DFT results

| compound | symmetry | functional | result | measured |
|---|---|---|---|---|
| Ba4Cu3Ge20 | Pm-3n | BEEF-vdW | a-axis length 10.900 Å | a = 10.676 Å (diffraction) |
| CsOH | Cmc21, no. 36 | r²SCAN0 | average volume per atom 18.3 Å³/atom | - |
| KTaO3 | Pm-3m | r²SCAN+D3 | K0 213 GPa | bulk modulus 230 GPa |
| Mg10Si3O14(OH)4 | Pnn2, no. 34 | revPBE+D3 | calculated Eg (direct) 5.34 eV | - |